* InSbO4 [C2/m]: r2SCAN (remark: without LO-TO splitting) highest-frequency Γ mode without LO–TO splitting 891 cm^-1
* Hf4S5Te3 [Pm], +0.8% uniaxial strain along [100]: r2SCAN+D3(BJ) (remark: without LO-TO splitting) highest-frequency Γ mode without LO–TO splitting 316 cm^-1
* ordered Ga0.4Al0.6As0.4Sb0.6 [R3m], at 1.5 GPa: r2SCAN (remark: without LO-TO splitting) highest-frequency Γ mode without LO–TO splitting 352 cm^-1
* Mg3N2 [P6_3/mmc]: r2SCAN (remark: without LO-TO splitting) highest-frequency Γ mode without LO–TO splitting 688 cm^-1
* Ga4N3As [P3m1]: PBEsol (remark: without LO-TO splitting) highest-frequency Γ mode without LO–TO splitting 628 cm^-1
* Rh3MgB [Pm-3m]: LDA (remark: without LO-TO splitting) highest-frequency Γ mode without LO–TO splitting 630 cm^-1
* Heusler GaMnCo2 [Fm-3m]: r2SCAN (remark: without LO-TO splitting) highest-frequency Γ mode without LO–TO splitting 277 cm^-1; vs experiment: GaMnCo2 (Fm-3m): highest zone-centre phonon = 260 cm⁻¹ (film, room-temperature infrared reflectance and transmittance)
* Li2GeMoN4 [I-4]: HSE06 (remark: without LO-TO splitting) highest-frequency Γ mode without LO–TO splitting 960 cm^-1
* NiFePt2Ca4N2 [I4/mmm], +0.8% biaxial strain in the (001) plane: PBEsol (remark: without LO-TO splitting) highest-frequency Γ mode without LO–TO splitting 882 cm^-1
* ordered Cd0.125Zn0.875O [P3m1]: PBEsol (remark: without LO-TO splitting) highest-frequency Γ mode without LO–TO splitting 561 cm^-1
* SrBiS2Cl [C2/m], on the lattice of CaBiS2Cl: PBEsol (remark: without LO-TO splitting) highest-frequency Γ mode without LO–TO splitting 304 cm^-1
* CsZn2BO3Cl2 [R32], -1.5% biaxial strain in the (0001) plane, other dimensions held: HSE06 (remark: without LO-TO splitting) highest-frequency Γ mode without LO–TO splitting 1301 cm^-1
* Au2Ta [I4/mmm]: PBEsol (remark: without LO-TO splitting) highest-frequency Γ mode without LO–TO splitting 151 cm^-1
* Li2CdSnBr6 [R3], +0.75% biaxial strain in the (10-10) plane: PBEsol (remark: without LO-TO splitting) highest-frequency Γ mode without LO–TO splitting 238 cm^-1
* AlAsSiSe [P3m1], +1% uniaxial strain along [11-20]: HSE06+D3 (remark: without LO-TO splitting) highest-frequency Γ mode without LO–TO splitting 503 cm^-1
* IrO2 [P42/mnm], +1% uniaxial strain along [100]: HSE06 (remark: without LO-TO splitting) highest-frequency Γ mode without LO–TO splitting 767 cm^-1; vs experiment: unstrained IrO2 (rutile, P42/mnm): highest zone-centre phonon = 752 cm⁻¹ (A1g, highest of Raman-active modes only, Raman scattering)
* GaPSSe3 [P1]: HSE06 (remark: without LO-TO splitting) highest-frequency Γ mode without LO–TO splitting 525 cm^-1
* ordered In0.5Al0.25Ga0.25S [Cm]: PBEsol (remark: without LO-TO splitting) highest-frequency Γ mode without LO–TO splitting 464 cm^-1
* ordered In0.6Ga0.4N [R3m]: PBEsol (remark: without LO-TO splitting) highest-frequency Γ mode without LO–TO splitting 674 cm^-1
* SnGe5Se5Te [P3m1]: LDA (remark: without LO-TO splitting) highest-frequency Γ mode without LO–TO splitting 199 cm^-1
* AlIn2P2As [I-4m2], at 1 GPa: PBEsol (remark: without LO-TO splitting) highest-frequency Γ mode without LO–TO splitting 404 cm^-1
* In2Te5 [I4/m]: PET-OMAD-S (machine-learned potential) (remark: without LO-TO splitting) highest-frequency Γ mode without LO–TO splitting 188 cm^-1
* ordered In0.25Ga0.75As [Pmm2], +1% biaxial strain in the (010) plane: HSE06 (remark: without LO-TO splitting) highest-frequency Γ mode without LO–TO splitting 262 cm^-1
* HfSnK2Se4 [P2/m], +3.38% shear strain between [100] and [010]: PBEsol (remark: without LO-TO splitting) highest-frequency Γ mode without LO–TO splitting 181 cm^-1